Crystal; Space group; System; Method; Remark; Result; measured
Sr3Ru4Sn4; #121; -; r²SCAN+SOC; -; D(E) averaged from about 0.4 eV below to about 0.4 eV above EF 0.656 states/eV per atom; -
Na2CdSiSe4; #121; -; GGA-PBEsol; -; bulk elastic modulus 30 GPa; -
Ga2TaSbO8; #65; neutral V_O defect (next to 1 Ga, 1 Sb and 1 Ta), 24-atom cell; LDA; -; "computed largest Eg near the Fermi energy 1.426 eV; computed energy separation between the highest filled and lowest empty states 1.426 eV"; -
BaPt4Si4; -; (100)-oriented film, about 13 Å thick (on the ordered crystal's own axes), with Cu for the outermost Pt; LDA; -; D(E) averaged from about 0.2 eV below to about 0.2 eV above EF 0.277 states/eV per atom; -
BaHfAs2; #194; (11-20) surface plane, 10.0 Å film; r²SCAN; -; WF 3.24 eV; -
VRu3; #194; (0001) surface plane, 8.4 Å film; r²SCAN; -; surface formation energy 2.29 J/m2; -
WP2; Cmc21; Ag substituting for W, 12.5% Ag; LDA; -; D(E) averaged from about 0.4 eV below to about 0.4 eV above EF 0.280 states/eV per atom; -
Ta3NiS6; #182; neutral V_Ta defect (site 1 of 2), 40-atom cell; v2-sregTM; -; "D(E) averaged from about 0.4 eV below to about 0.4 eV above EF 0.373 states/eV per atom; spin polarisation near the Fermi level 4.50 %; total spin magnetic moment of the cell 6.17 μB; largest on-site spin moment 1.063 μB"; -
SrIn5; #191; -; HSE; doubtful: it includes the strain energy of another functional's geometry; ΔHf -0.26 eV/atom; -
TaNi4Ga; #12; (010) surface plane, 15.5 Å film; HSE; -; computed band gap 0.00 eV; -
Pt9Cu2In; P4/mmm; neutral Pt vacancy (site 1 of 4), 24-atom cell; vdW-DF3-opt1; -; D(E) averaged from about 0.4 eV below to about 0.4 eV above EF 0.860 states/eV per atom; -
MgCdHg2Te4; #160; (11-20) surface plane, 11.5 Å film; r²SCAN+SOC; doubtful: it includes the strain energy of another functional's geometry; surface formation energy 0.24 J/m2; -
FeAl; #74; -; r²SCAN+rVV10; -; "D(E) averaged from about 0.2 eV below to about 0.2 eV above EF 0.545 states/eV per atom; mean carrier speed at the Fermi energy 4.013 10⁵ m/s; spin polarisation near the Fermi level -51.39 %; largest on-site spin moment 2.403 μB"; FeAl (Pm-3m): ordered moment 0 μB (for Fe)
InAl5P5Sb; #8; -; r²SCAN; -; "unit cell dimension a 13.27 Å; b-axis length 3.996 Å; unit cell dimension c 11.32 Å"; -
Mg2ScSn3; -; (100)-oriented film, about 9 Å thick ({110} on the underlying tetragonal axes), with In for the outermost Mg; GGA-PBEsol; -; WF 4.03 eV; -
Ga3AsSb2; #25; -; GGA-PBEsol; -; computed energy separation between the highest filled and lowest empty states 0.000 eV; -